K2SnBr6 (space group P-4) was studied in r2SCAN+rVV10, where its calculated Eg equals 1.53 eV. Within hybrid DFT (HSE06), ThI2F2 (space group I-42d) is found to have a calculated Eg of 4.11 eV. Within DFT (PBEsol), La3Ni10H17 (space group P-31m) is found to have a calculated Eg of 0.00 eV. Sr4Sn3VO12 (space group P2_1/c) was studied in r2SCAN+U, where its calculated Eg equals 1.28 eV. Ba2PbCl6 (space group P-62m) was studied in hybrid DFT (HSE06), where its calculated Eg equals 5.03 eV. Within hybrid DFT (HSE06), KYMgTe3 (space group Cmcm) is found to have a calculated Eg of 2.43 eV. PtSnTe (space group Pca21) was studied in DFT (r2SCAN), where its calculated Eg equals 0.05 eV. HgMnF6 (space group R-3) was studied in hybrid DFT (HSE06), where its calculated Eg equals 4.45 eV. Within hybrid DFT (HSE06), Ca7Zr3Sb2O18 (space group P1) is found to have a calculated Eg of 5.22 eV. TiVF6 (space group Fm-3m) was studied in hybrid DFT (HSE06), where its calculated Eg equals 1.26 eV. MnCoPtGe (space group F-43m) was studied in DFT (r2SCAN), where its calculated Eg equals 0.00 eV. Within GW (G0W0@HSE06), ReIrGa2Al2 (space group F222) (start: HSE06) is found to have a calculated Eg of 1.29 eV. Within hybrid DFT (HSE06), Na3BS3 (space group C2/c) is found to have a calculated Eg of 3.64 eV. In experiments on Te (P3121), the band gap is 0.33 eV. Within DFT (PBE), trigonal Te (space group P3_121) is found to have a calculated Eg of 0.20 eV. Within hybrid DFT (HSE06), BaSr2BN3 (space group P4mm) is found to have a calculated Eg of 1.78 eV. InBi (space group P4/nmm) was studied in DFT (r2SCAN), where its calculated Eg equals 0.00 eV. Within DFT (r2SCAN), Na2HgSnS4 (space group Pc) is found to have a calculated Eg of 2.09 eV. Within r2SCAN+rVV10, P4Se3 (space group R3) is found to have a calculated Eg of 1.94 eV. NiCoO3 (space group R-3) was studied in r2SCAN+U, where its calculated Eg equals 0.86 eV. Within r2SCAN+rVV10, CsAsSO6 (space group Cmcm) is found to have a calculated Eg of 3.77 eV. Within hybrid DFT (HSE06), HgHI (space group P4/nmm) is found to have a calculated Eg of 3.43 eV. Within hybrid DFT (HSE06), Mg3MoO6 (space group R3) is found to have a calculated Eg of 3.85 eV. Within DFT (r2SCAN), Ba2CeO4 (space group P21/c) is found to have a calculated Eg of 2.63 eV. Within DD-r2SCANH with spin-orbit coupling, PdCl3 (space group C2) is found to have a calculated Eg of 0.89 eV.